Formula	Space group	Case	Functional	Remark	Result	expt.
Sc2CdS4 thiospinel	-	-	B3LYP	-	calculated band gap 2.34 eV	optical gap 2.3 eV (spinel, optical absorption)
Cu2CaBa2Tl2O8	I4/mmm	-	revPBE+D3	-	volume 14.9 Å³ per atom	volume 14.52 Å³/atom (diffraction)
Sn3Ce	Pm-3m	-	PBE0	-	net moment 0.01 μB per atom	-
Hg2Pt	P4/mmm	-	vdW-DF2	-	volume 26.4 Å³ per atom	volume 21.33 Å³/atom (diffraction)
CdCs2Ge3Se8	P212121	lattice parameters and atomic positions from r2SCAN+rVV10	G0W0 from r2SCAN	-	calculated band gap 2.90 eV	band gap 2.49 eV (orthorhombic)
LiGdF4	I41/a	-	r2SCAN0	-	volume 12.2 Å³ per atom	-
dhcp La	-	-	RPBE	-	elastic constant C33 47.5 GPa; elastic constant C44 13.2 GPa; elastic constant C66 14.0 GPa	-
RbCu2VS4	Ama2	on the r2SCAN structure	B3LYP	-	calculated least direct gap 2.60 eV	band gap 1.45 eV (optical measurement)
GdK3F6	P21/c	-	LDA	-	energy of formation -3.48 eV per atom	-
palladosilicide (Pd2Si)	-	-	vdW-DF2	-	energy of formation -0.41 eV per atom	formation enthalpy -240 kJ/mol, or -0.828 eV/atom (298 K)
BaKB5O9	P21/c	at the r2SCAN geometry	r2SCAN0	-	calculated least direct gap 7.82 eV	-
cubic perovskite PbCsCl3	-	lattice parameters and atomic positions from r2SCAN+rVV10	QSGW with the vertex	-	calculated least direct gap 4.06 eV	-
o-Fe7C3	Pnma	-	r2SCAN+D3	-	energy of formation 0.17 eV per atom	-
cubic SnCs2Br6	-	-	HSE06	-	calculated least direct gap 2.75 eV	-
AlI3	P21/c	-	vdW-DF-cx	-	energy of formation -0.61 eV per atom	formation enthalpy -75 kcal/mol (298 K)
stephanite (Ag5SbS4)	-	-	PBEsol	-	energy of formation -0.10 eV per atom	-
Gd2Ba3P4S16	Pbcn	-	revPBE+D3	-	volume 23.9 Å³ per atom	volume 24.87 Å³/atom (293 K, diffraction)
ThS	Fm-3m	-	PBE	-	volume 23.4 Å³ per atom	volume 22.93 Å³/atom (diffraction)
Be3Al2Si6O18	P6/mcc	-	LDA	-	volume 11.5 Å³ per atom	volume 11.63 Å³/atom (diffraction)
B20 OsSi	-	-	revPBE	-	energy of formation -0.34 eV per atom	formation enthalpy -65.2 kJ/mol (298 K)
galenobismutite (Bi2PbS4)	-	-	OFR2	-	bulk modulus 45 GPa	bulk modulus 43.9 GPa (galenobismutite, single crystal, single-crystal X-ray diffraction)
infinite-layer NiLaO2	-	-	r2SCAN+rVV10	-	bulk modulus 165 GPa	-
Ca2N	R-3m	-	PBE+D3, Reuss's bound, as under hydrostatic pressure	-	bulk modulus 36 GPa	bulk modulus 45 GPa (synchrotron powder XRD in a diamond-anvil cell at room temperature)
perovskite CoKF3	-	-	r2SCAN0	in its own antiferromagnetic order	net moment 0.00 μB per atom	-